Simulation summary

Crystal; Space group; System; Functional; Remark; Result; expt.
alpha-MnS; Fm-3m; under biaxial strain of -1.2% in the (001) plane; GGA-PBE; not the ground state; "density 4.431 g/cm³; mean distance to the nearest neighbour 2.521 Å; shortest distance from Mn to its first shell of neighbours 2.521 Å; longest distance from Mn to its first shell of neighbours 2.566 Å; strain normal to the (001) plane 0.574 %"; unstrained MnS (cubic, Fm-3m): density 3.99 g/cm³ (theoretical density)
ordered PtS0.5Se1.5; -; nanosheet, isotropic in-plane strain of -1%; GGA-PBEsol; doubtful; electron affinity 4.21 eV; -
cadmium zinc sulfide CdZn2S3; Imm2; +1% (100) biaxial strain, out-of-plane dimension fixed; HSE06@PBE; -; calculated band gap 2.45 eV; -
Ba3P; P63/mcm; at 2 GPa; GGA-PBEsol; without LO-TO splitting; highest zone-center phonon 261 cm⁻¹; -
ordered Hf0.75Zr0.25Se2; -; nanosheet, isotropic in-plane strain of +0.75%; r²SCAN; -; ionization energy 6.04 eV; -
CHf4N7Ti4; Amm2; constrained to the Ti4V4CN7 lattice; GGA-PBEsol; -; density of states within about 0.4 eV of the Fermi level 0.271 states/eV per atom; -
AsClMg2; P3m1; -; GGA-PBEsol; -; "shear modulus (Hill average) 11.65 GPa; Young's modulus (Hill average) 32.25 GPa; elastic constant C11 79.27 GPa; elastic constant C12 37.18 GPa; elastic constant C13 23.79 GPa"; -
indium vanadium oxide InVO3; R3c; uniaxially strained by -2.4% along [0001]; PET-OMat-S (machine-learned potential); -; volume 11.7 Å³ per atom; -
rock-salt PbTe; Fm-3m; -; DFT-LDA; doubtful; Poisson's ratio (Hill average) 0.247; Poisson's ratio 0.256 (isotropic average of measured elastic constants)
TiFeO3; R3c; -; GGA-PBE; -; "lattice constant a 5.115 Å; lattice constant c 13.82 Å; density 4.827 g/cm³; mean distance to the nearest neighbour 1.942 Å; shortest distance from Fe to its first shell of neighbours 2.055 Å; longest distance from Fe to its first shell of neighbours 2.119 Å"; a = 5.124, c = 13.733 Å (LiNbO3-type, natural grains in shocked meteorite, electron diffraction), density 4.9 g/cm³ (wangdaodeite (LiNbO3 type))
In4AsPSb2; Pm; -; GGA-PBE; -; "shortest distance from In to its first shell of neighbours 2.592 Å; longest distance from In to its first shell of neighbours 2.875 Å"; -
zirconium cobalt germanide Zr4Co7Ge6; Im-3m; uniaxially strained by -0.5% along [001]; GGA-PBE; -; volume 14.4 Å³ per atom; -
lanthanum scandium aluminum oxide La2ScAlO6; P4/mmm; constrained to the La2FeAlO6 lattice; GGA-PBEsol; -; calculated band gap 2.76 eV; -
hafnium tungsten oxide HfWO5; C2; under biaxial strain of +3.6% in the (100) plane; GGA-PBEsol; -; volume 12.8 Å³ per atom; -
ordered Mg0.75Zn0.25O; C2/m; under biaxial strain of +1.5% in the (001) plane; PET-OMat-S (machine-learned potential); without LO-TO splitting; highest zone-center phonon 527 cm⁻¹; -
SnC5Si2; Cm; -; PET-OMat-S (machine-learned potential); -; "shear modulus (Hill average) 97.67 GPa; Young's modulus (Hill average) 247.4 GPa"; -
Tl2AgInCl6; P-3m1; -; GGA-PBE; doubtful; hole mass (harmonic mean over directions) 2.541 m_e; -
wurtzite ZnSe; P63mc; +2.4% biaxial strain in the (10-10) plane, other dimensions held; Stillinger-Weber (force field); -; "energy relative to the unstrained cell 12.02 meV/atom; mean in-plane stress, positive in tension 3.543 GPa"; -
scandium yttrium aluminum nitride Sc3Y2Al3N8; Cm; -; r²SCAN; -; hole mass (harmonic mean over directions) 1.025 m_e; -
AlIn2P2Sb; I4mm; -; SCAN; -; calculated band gap 0.00 eV; -
gallium aluminum sulfide GaAlS3; R-3; -; r²SCAN; doubtful; electron effective mass 0.16 electron masses; -
ScAuGa; P63mc; -; LAK; -; density of states within about 0.2 eV of the Fermi level 0.472 states/eV per atom; -
gallium aluminum arsenide GaAl2As3; I-4m2; under biaxial strain of +2% in the (001) plane; GW (G0W0@PBE); -; calculated smallest direct gap 1.569 eV; -
rock-salt HfN; Fm-3m; at 10 GPa; revPBE; -; "density of states within about 0.2 eV of the Fermi level 0.301 states/eV per atom; mean Fermi velocity 10.96 10⁵ m/s"; -